Computed values

[MACE-MPA-0 (machine-learned potential)] alpha-quartz SiO2 in P3221: volume = 13.4 Å³ per atom [observed: volume 12.56 Å³/atom (298 K, diffraction)]
[SevenNet-0 (machine-learned potential)] In5MnPt6 in Immm, orthorhombic (remark: doubtful: it relaxed to a cell whose proportions differ from the given one's by over 8%): Voigt–Reuss–Hill shear modulus = 10.54 GPa, modulus of elasticity (Hill average) = 30.89 GPa, polycrystalline Poisson's ratio ν (Hill average) = 0.466, polycrystalline longitudinal elastic wave velocity vl = 3.411 km s⁻¹, transverse acoustic velocity vT in polycrystalline form = 0.863 km s⁻¹, Debye temperature derived from elastic moduli = 112.8 K
[PBEsol] Hg2SnSiP4 in I-4: C33 = 101.5 GPa, C44 = 47.87 GPa, polycrystalline Poisson's ratio ν (Hill average) = 0.294, polycrystalline longitudinal elastic wave velocity vl = 4.473 km s⁻¹, transverse acoustic velocity vT in polycrystalline form = 2.416 km s⁻¹, Debye temperature derived from elastic moduli = 282.6 K
[r2SCAN] YGaN2 in C2/m, monoclinic: density = 6.218 g/cm3, average nearest-neighbor distance ⟨dNN⟩ = 2.071 Å, unit-cell parameter a = 5.500 Å, b-axis lattice constant = 10.29 Å, lattice parameter c = 5.431 Å, lattice angle β of the conventional cell = 103.4 °